First-principles data

compound & symmetry & case & functional & remark & volume [Å³/atom] & lab value \\
\hline
δ′-NbN & P63/mmc & +0.5% biaxial strain in the (11-20) plane & HSE & - & 11 & unstrained NbN (P63/mmc): volume 10.55 Å³/atom (diffraction) \\
ordered Si0.5Ge0.5 & P21, monoclinic & -3% uniaxial strain along [100] & r²SCAN & - & 19 & - \\
AgCu2PS4 & Pmn21, orthorhombic & +1.6% biaxial strain in the (001) plane & PET-OMat-S (machine-learned potential) & - & 19 & - \\
Ti2VSi2Ge & Cmmm, orthorhombic & - & GGA-PBEsol & - & 14 & - \\
Ga3AlBN5 & R3m, rhombohedral & - & PET-MAD-S 1.6 (machine-learned potential) & - & 10 & - \\
AgAuZnCl4 & I-4 & - & r²SCAN & - & 25 & - \\
A15 Ta3Sn & - & -1.2% biaxial strain in the (001) plane & r²SCAN & - & 18 & unstrained Ta3Sn (Pm-3n): volume 18.36 Å³/atom (diffraction) \\
montroydite (mercury monoxide) & - & - & rVV10 & - & 17 & volume 16.07 Å³/atom (diffraction) \\
Mg4Te3O & P-43m, cubic & - & r2SCANh & - & 26 & - \\
RbKCdO2 & I4mm, tetragonal & - & GGA-PBEsol & - & 23 & - \\
TiGeP2O & Cc, monoclinic & - & WC & doubtful: this method may have relaxed the cell to another structure than the given one & 19 & - \\
Ga5Al2P3Sb4 & R3m, rhombohedral & -3% biaxial strain in the (0001) plane & r²SCAN & - & 24 & - \\
RbSnSe2F & P21/m, monoclinic & - & WC & - & 26 & - \\
Y4Cu2LiAgC2 & I4/mmm, tetragonal & - & r²SCAN & - & 19 & - \\
ordered Mg0.4Zn0.6Te & Imm2, orthorhombic & - & PBEsol+U & - & 30 & - \\
TeS & P1, triclinic & -1% biaxial strain in the (001) plane & GGA-PBEsol & - & 26 & - \\
NiCu3In2 & P-3m1 & -1.2% biaxial strain in the (10-10) plane & BLYP & - & 16 & - \\
HfTaGa & P4/nmm, tetragonal & - & SG4 & - & 18 & - \\
ordered Cs1.5Rb0.5AuP & Pm, monoclinic & +3% biaxial strain in the (001) plane & r2SCAN+SOC & - & 35 & - \\
RhPt2Al3 & P4/mmm, tetragonal & - & GGA-PBEsol & - & 14 & - \\
CaBiO2I & I4mm, tetragonal & - & HSE & - & 22 & - \\
dimagnesium silicate & Fd-3m, cubic & - & SOGGA11 & - & 10 & volume 9.36 Å³/atom (diffraction) \\
BaTiAs2 & P63/mmc, hexagonal & +2.4% biaxial strain in the (0001) plane & r²SCAN & - & 25 & - \\
ordered Cd0.25Zn0.75Se & P-4m2, tetragonal & - & Stillinger-Weber (force field) & - & 24 & - \\